compound & space group & case & theory & remark & highest Γ-point phonon frequency [1/cm] & measured \\
\hline
WPd₃In₂ & P4/mmm & - & PBEsol & without LO-TO splitting & 181 & - \\
PtCuGa₂ & I4̄m2 & - & HSE06 & without LO-TO splitting & 202 & - \\
tetragonal scheelite bismuth vanadate & - & - & PBEsol & without LO-TO splitting & 809 & BiVO4 (monoclinic scheelite (clinobisvanite), C2/c): highest zone-centre phonon = 826 cm⁻¹ (powder, Raman spectroscopy) \\
RhPd₂Sn & P4/mmm & - & PBEsol & without LO-TO splitting & 220 & - \\
LaCuO & P4/nmm & lattice fixed to that of LaAuO & r2SCAN & without LO-TO splitting & 437 & - \\
InAl5P4As2 & P3m1 & on the lattice of InAl5P4Sb2 & PBEsol & without LO-TO splitting & 421 & - \\
ilmenite-type LiNbO3 & R-3 & +2% biaxial strain in the (11-20) plane & HSE06 & without LO-TO splitting & 807 & unstrained LiNbO3 (R-3): highest zone-centre phonon = 738 cm⁻¹ (powder, Raman scattering) \\
MgHg₂Zn₂Te₅ & Imm2 & - & r2SCAN & without LO-TO splitting & 280 & - \\
Heusler ZrRu₂Sn & - & - & rev-vdW-DF2 & without LO-TO splitting & 203 & - \\
Cs₂HOCl & P2₁/m & - & r2SCAN & without LO-TO splitting & 3764 & - \\
V₃C₂N & Immm & - & r2SCAN & without LO-TO splitting & 692 & - \\
TaVSi₂Sb₂ & P4mm & - & PBEsol & without LO-TO splitting & 383 & - \\
CoPt₅ & P4/mmm & - & MACE-MPA-0 (machine-learned potential) & without LO-TO splitting & 212 & - \\
Y2N & R-3m & - & HSE06 & without LO-TO splitting & 387 & - \\
In₃AsS₃ & Cm & - & r2SCAN & without LO-TO splitting & 344 & - \\
Sr4Zn & Pm-3m & - & PET-OMat-S (machine-learned potential) & without LO-TO splitting & 147 & - \\